Calculated properties

Q: What does DFT (PBEsol) give for mercury(II) molybdate in C2/c ((100) in-plane biaxial strain of +2.4%)?
A: The calculated minimum direct band gap is 2.494 eV.

Task: estimate the HSE06 hybrid DFT result for BaHgSe2 in Amm2 (+2% uniaxial strain along [100]).
Answer: calculated minimum direct band gap 1.957 eV
In the lab, unstrained BaHgSe2 (Pmc21) shows a band gap of 1.56 eV (optical diffuse reflectance spectroscopy).

Task: estimate the PBE0 result for beta-Ga2O3 in C2/m (-2.4% uniaxial strain along [100], other dimensions held).
Answer: calculated minimum direct band gap 5.013 eV
When unstrained Ga2O3 (β, monoclinic, C2/m) is measured, the smallest direct gap is 4.76 eV.

Q: What does DD-RSH-CAM give for Al5As4Sb in I-4m2 (+0.5% uniaxial deformation along [001])?
A: The calculated minimum direct band gap is 1.918 eV.

Task: estimate the HSE06+D3 result for B2Cl3I3 in P-6 (at 1 GPa).
Answer: calculated minimum direct band gap 3.717 eV

Task: estimate the DFT (PBEsol) result for Rb2ZrCl2I4 in C2/m ((001) in-plane biaxial strain of +1%).
Answer: calculated minimum direct band gap 1.961 eV

Task: estimate the HSE06 hybrid DFT result for orthorhombic ZnGeN2 in Pna21 (-2% uniaxial strain along [100]).
Answer: calculated minimum direct band gap 3.231 eV
As measured, unstrained ZnGeN2 (orthorhombic, Pna21) has a band gap of 3.3 eV (direct).

Task: estimate the DFT-LDA result for Al2PAs in Pmc21 (at 2 GPa).
Answer: calculated minimum direct band gap 1.659 eV